BEEF-vdW run on Sn2Se3 (C2/m) finished: computed electronic band gap = 0.0 eV
LDA run on WIn₂PO₈ (No. 65) finished: computed electronic band gap = 0.0 eV
LDA (VWN) run on SnTe₂ (No. 139) finished: computed electronic band gap = 0.0 eV
PBEsol run on Ca₂AuN (No. 160) (remark: without LO-TO splitting) finished: highest Γ-point phonon frequency = 404 cm-1
AM05 run on B2 BaTe finished: computed electronic band gap = 0.8 eV
AM05 run on Cd₂ZnSSe₂ (No. 156) (remark: doubtful: it includes the strain energy of another functional's geometry) finished: E_form = -0.6 eV atom⁻¹
r2SCAN run on Ca2ZnSi (Amm2) finished: theoretical density = 2.860 g/cm³, mean NN distance = 2.793 Å, lattice parameter along the a axis = 4.190 Å, cell length b = 4.412 Å, length of lattice vector c = 10.90 Å, average nearest-neighbor distance at the 2-coordinate Zn site = 2.472 Å
r2SCAN run on A15 W, (110)-plane biaxial strain: +2.4% finished: volume per atom = 17 Å³ per atom; vs expt.: unstrained W (Pm-3n): volume 16.42 Å³/atom (diffraction)
AM05 run on SrPdPt₂O₆ (No. 65), (100)-plane biaxial strain: +3% finished: electronic DOS in a window of about ±0.2 eV centered on the Fermi energy = 0.302 states/eV per atom
LDA run on Y₂RhAuAl₄ (No. 38) (remark: doubtful: it includes the strain energy of another functional's geometry) finished: E_form = -0.8 eV atom⁻¹
HSE06 run on Zr₃Ti₃Ge₂As (No. 189), (0001)-plane biaxial strain: +2% finished: volume per atom = 18 Å³ per atom
PBEsol run on Be₂Zn₃CdSe₄Te₂ (No. 1) finished: E_form = -0.6 eV atom⁻¹